indium monosulfide, atomically thin sheet by HSE -> calculated smallest direct gap 2.858 eV
monoclinic scandium aluminate in #8 by GGA-PBEsol -> heat of formation -3.2 eV atom⁻¹
In2Ga2SSe3 in P3m1 by PET-OMat-S+D3(BJ) (machine-learned potential) -> bulk elastic modulus 29 GPa
In2AlGaSb4 in R3m, 1 + 1 superlattice by GGA-PBE -> heat of formation -0.1 eV atom⁻¹
orthorhombic TaRuRhCo in #47 by DFT-LDA (remark: doubtful: it includes the strain energy of another functional's geometry) -> heat of formation -0.4 eV atom⁻¹
orthorhombic Na2Mg2SbAs in #51, superlattice with a 1 + 1 repeat by PBEsol0 -> calculated band gap E_g 2.3 eV
tetragonal Ba4BiSb in #107, superlattice with a 1 + 1 repeat by WC -> shear sound speed (polycrystalline) 1.667 km s⁻¹, θ_D^el 159.1 K
orthorhombic HfBiZn in #59, superlattice with a 2 + 2 repeat by r²SCAN -> cell volume per atom 25 Å3/atom
tetragonal CaSnF2I2 in #99 by SCAN (remark: doubtful: it includes the strain energy of another functional's geometry) -> heat of formation -2.3 eV atom⁻¹
tetragonal BST50 in #99, superlattice with a 2 + 2 repeat by rigid-ion Morse (force field) (remark: doubtful) -> cell volume per atom 12 Å3/atom
Cu4CoNiSn2 in C2/m, 2 + 2 superlattice by GGA-PBE (remark: doubtful) -> net magnetic moment μ 0.0 μ_B/atom
hexagonal tin antimonide in #191, superlattice with a 4 + 4 repeat by r²SCAN -> theoretical density 7.099 g/cm³, mean nearest-neighbor separation 3.035 Å, lattice parameter along the a axis 3.263 Å, unit cell dimension c 24.40 Å, mean separation ⟨d⟩ between tin and its 8 closest neighbors 3.204 Å, mean separation ⟨d⟩ between antimony and its 8 closest neighbors 3.215 Å; vs experimental value: SnSb (B1, Fm-3m): density = 6.94 g/cm³
alpha-iron by r²SCAN -> electronic density of states near the Fermi level (within about 0.4 eV) 0.622 states/eV per atom, spin polarization near E_F -63.75 %, maximum atom-resolved spin moment 2.820 Bohr magnetons; vs experimental value: ordered moment = 2.2 μB (for Fe, neutron scattering)
NbSSe, atomically thin sheet by GGA-PBE -> electronic density of states near the Fermi level (within about 0.2 eV) 0.904 states/eV per atom
trigonal MoVTeSSe2 in #156, superlattice with a 2 + 2 repeat by DFT-LDA -> calculated band gap E_g 0.0 eV
indium monotelluride, atomically thin sheet, bilayer, parallel stacking, Te over Te by PBE+D3 -> EA 3.9 eV
orthorhombic Cu3TeSe in #25, superlattice with a 3 + 3 repeat by GGA-PBEsol -> electronic density of states near the Fermi level (within about 0.4 eV) 0.415 states/eV per atom
aluminum nitride by GGA-PBE -> electron effective mass m* 0.29 m0
orthorhombic TaNbCN in #25, superlattice with a 2 + 2 repeat by r²SCAN -> mean separation ⟨d⟩ between carbon and its 6 closest neighbors 2.244 Å
trigonal LuZr in #164, superlattice with a 2 + 2 repeat by MACE-MPA-0 (machine-learned potential) -> cell volume per atom 26 Å3/atom
orthorhombic CaMgAsI in #25 by GGA-PBE (remark: doubtful: it includes the strain energy of another functional's geometry) -> heat of formation -0.9 eV atom⁻¹
stannite Cu2MnSnSe4 in I-42m by GGA-PBE -> theoretical density 5.279 g/cm³, mean nearest-neighbor separation 2.474 Å, lattice parameter along the a axis 5.805 Å, unit cell dimension c 11.51 Å, mean separation ⟨d⟩ between selenium and its 4 closest neighbors 2.509 Å; vs experimental value: density = 5.42 g/cm³ (tetragonal, experimental density), a = 5.744, c = 11.423 Å (stannite, 300 K)
GeBi2Te4, atomically thin sheet, bilayer, parallel stacking, Te over Bi by HSE06@PBE -> VBM depth below vacuum 5.1 eV
Y2Te2Se, sheet, two layers, turned 180°, Te over Te by DFT-LDA -> VBM depth below vacuum 5.9 eV
tetragonal AlInB2Sb4 in #115, superlattice with a 1 + 1 repeat by PBE+D3(BJ) -> heat of formation 0.4 eV atom⁻¹
orthorhombic W4GeSi7 in #44 by SevenNet-l3i5 (machine-learned potential) -> G_H 97.48 GPa, modulus of elasticity (Hill average) 254.4 GPa, ν (Hill average) 0.305, aggregate compressional wave velocity V_P 5.900 km s⁻¹, shear sound speed (polycrystalline) 3.125 km s⁻¹, θ_D^el 432.2 K
hcp Hf in P63/mmc by RPBE -> electronic density of states near the Fermi level (within about 0.4 eV) 0.927 states/eV per atom
Fe2MnCoPd2Ni2 in Pmmm, 2 + 2 superlattice by MACE-MPA-0 (machine-learned potential) -> heat of formation 0.0 eV atom⁻¹
orthorhombic SiGe in #51, superlattice with a 2 + 2 repeat by GGA-PBE -> calculated band gap E_g 0.3 eV; vs experimental value: Si0.5Ge0.5 (alloy, amorphous): optical gap = 1.43 eV (film, hydrogenated a-Si,Ge:H, about 50 at.% Ge, magnetron sputtered, Tauc plot)
MnPtSe2 in Pmma by HSE -> net magnetic moment μ 1.0 μ_B/atom
trigonal SnGeSi6 in #156, superlattice with a 2 + 2 repeat by GGA-PBE -> cell volume per atom 23 Å3/atom
orthorhombic TaTiRu2Rh2Co2 in #47, superlattice with a 1 + 1 repeat by rSCAN -> electronic density of states near the Fermi level (within about 0.4 eV) 0.950 states/eV per atom